{"compound": "orthorhombic Co₅Al₆ intermetallic", "space_group": "Immm", "system": "+1.6% uniaxial strain along [100], other dimensions held", "method": "PBEsol", "calculated band gap [eV]": 0.00}
{"compound": "orthorhombic magnesium silver chloride (Mg₂AgCl₅)", "space_group": "Cmcm", "method": "r2SCAN+D3(BJ)", "calculated band gap [eV]": 3.54}
{"compound": "Hg5S3Se2", "space_group": "Cm", "system": "+0.8% uniaxial strain along [010]", "method": "vdW-DF-C09", "calculated band gap [eV]": 0.00}
{"compound": "monoclinic Zn₂Si₂P₃As", "space_group": "C2", "method": "HSE06", "calculated band gap [eV]": 1.92}
{"compound": "monoclinic Ag₂CuIn₉ intermetallic", "space_group": "C2/m", "method": "HISS+SOC", "calculated band gap [eV]": 0.00}
{"compound": "tetragonal barium platinum palladium antimonide (Ba₂Pt₂Pd₂Sb₃)", "space_group": "I-4m2", "method": "HSE12s", "calculated band gap [eV]": 0.00}
{"compound": "monoclinic MgSbTe₂I", "space_group": "C2/m", "method": "DSH", "calculated band gap [eV]": 1.84}
{"compound": "triclinic C₇H₃ClN₂O₂", "space_group": "P-1", "system": "+2.25% biaxial strain in the (001) plane, other dimensions held", "method": "HSE06+D3", "calculated band gap [eV]": 3.89}
{"compound": "rhombohedral Ni₃Co₃Ru₂Ta₂Ti₂", "space_group": "R3m", "method": "HSE06", "calculated band gap [eV]": 0.00}
{"compound": "trigonal indium aluminum arsenide (InAlAs₂)", "space_group": "P3m1", "method": "evGW0@r2SCAN", "calculated band gap [eV]": 1.58}
{"compound": "rhombohedral GaAlSe₂Te", "space_group": "R3m", "method": "LDA", "calculated band gap [eV]": 0.00}
{"compound": "monoclinic VKSe₂O₈", "space_group": "C2/m", "method": "HSE06", "calculated band gap [eV]": 2.92}
{"compound": "orthorhombic Pd₂Cu₇Sn₃ intermetallic", "space_group": "Imm2", "system": "on the lattice of Ni2Cu7Sn3", "method": "PBEsol", "calculated band gap [eV]": 0.00}
{"compound": "cubic Cr₃Co intermetallic", "space_group": "Pm-3n", "system": "+0.8% uniaxial strain along [001]", "method": "LDA", "calculated band gap [eV]": 0.00}
{"compound": "orthorhombic TaW₂Pb intermetallic", "space_group": "Ama2", "method": "HSE06", "calculated band gap [eV]": 0.00}
{"compound": "wolframite-type MoMnO₄", "system": "-2.25% biaxial strain in the (001) plane", "method": "HSE06", "calculated band gap [eV]": 1.36}
{"compound": "rhombohedral HgCd₄Se₂Te₃", "space_group": "R3m", "system": "+3.6% uniaxial strain along [11-20]", "method": "r2SCAN", "calculated band gap [eV]": 0.24}
{"compound": "cubic Sc₃FeSn intermetallic", "space_group": "Pm-3m", "method": "vdW-DF3-opt1", "calculated band gap [eV]": 0.00}
{"compound": "orthorhombic calcium zirconium selenide (CaZrSe₃)", "space_group": "Pnma", "system": "on the lattice of SrZrSe3", "method": "HSE06", "calculated band gap [eV]": 1.25}
{"compound": "tetragonal manganese bromide (MnBr₂)", "space_group": "P4/nbm", "expt.": "MnBr2 (P-3m1): band gap 4.4 eV (film, 1 layer, 1.7 K, scanning tunnelling spectroscopy)", "method": "LDA", "calculated band gap [eV]": 1.59}
{"compound": "C13H10N4O5", "space_group": "C2", "method": "LDA", "calculated band gap [eV]": 1.73}
{"compound": "hexagonal LaSH", "space_group": "P-6m2", "system": "on the lattice of YSH", "method": "SCAN+rVV10", "calculated band gap [eV]": 2.35}
{"compound": "Lu6WO12", "space_group": "R-3", "method": "PBE0-1/3", "calculated band gap [eV]": 5.79}
{"compound": "tetragonal VTaSi₂As₂", "space_group": "P4mm", "system": "+2.4% biaxial strain in the (110) plane", "method": "LDA", "calculated band gap [eV]": 0.00}